Computed values

1. manganese tin carbide Mn₃SnC (space group Pm3̄m), +2% (001) biaxial strain, out-of-plane dimension fixed: DFT (PBE) net moment 0.69 μB/atom; vs observed: unstrained Mn3SnC (cubic antiperovskite, Pm-3m): saturation moment per atom 0.234 μB (powder, 5 K, SQUID magnetization)
2. palladium chromium oxide PdCrO₂ (space group C2/m), +2% (001) biaxial strain, out-of-plane dimension fixed: DFT (PBEsol) net moment 0.00 μB/atom
3. palladium cobalt silicide Pd₄Co₂Si₃ (space group Amm2), antiferromagnetic order between adjacent (010) planes: PW91 net moment 0.00 μB/atom
4. Co5Cu3 (space group P-6m2), -1.2% biaxial strain in the (0001) plane: AM05 net moment 1.01 μB/atom
5. CoAgCu₂ intermetallic (space group Cmmm): DFT-LDA net moment 0.37 μB/atom
6. In3MnNi2O9 (space group Cmcm): PBE+U net moment 0.40 μB/atom
7. sodium iron oxide Na₄FeO₃ (space group Cc), antiferromagnetic order between adjacent (001) planes: DFT (PBEsol) net moment 0.00 μB/atom
8. potassium sodium chromium selenide KNaCr₂Se₄ (space group C2/m), antiferromagnetic order between adjacent (001) planes: HSEsol net moment 0.00 μB/atom